Simulation summary

As measured, Ru (P63/mmc) has a volume of 13.57 Å³/atom (diffraction). SevenNet-l3i5 (machine-learned potential) predicts that hcp Ru has a volume of 14 Å³ per atom.

PET-OMat-S+D3(BJ) (machine-learned potential) gives ordered Sc0.5Ga0.5N (C2) a volume of 10 Å³ per atom.

PBE+D3(BJ) gives ZrVSe2Te2 (Pm) a volume of 24 Å³ per atom.

Stillinger-Weber (force field) predicts that ordered CdTe0.5S0.5 (P-4m2) has a volume of 29 Å³ per atom.

DFT (PBEsol) gives Hf3Mo2WC3N3 (P31m) a volume of 11 Å³ per atom.

DFT (PBEsol) gives MgCd2Te3 (Imm2) a volume of 34 Å³ per atom.

DFT (r2SCAN) gives K2WCl6 (Fm-3m) a volume of 26 Å³ per atom.

When ZrO2 (P21/c) is measured, the volume is 11.72 Å³/atom (diffraction). DFT (PBE) gives anatase-type ZrO2 (I41/amd) a volume of 15 Å³ per atom.

DFT (PBE) gives Si4GeC2Sn (Cm) a volume of 17 Å³ per atom.

PET-MAD-S 1.6 (machine-learned potential) predicts that ordered Ga0.25Sc0.75N (Pmm2) has a volume of 13 Å³ per atom.

MACE-MPA-0 (machine-learned potential) predicts that TiSi3O8 (C2) has a volume of 17 Å³ per atom.

DFT (PBEsol) predicts that ZnIn2Te2Se2 (Fmm2) has a volume of 30 Å³ per atom.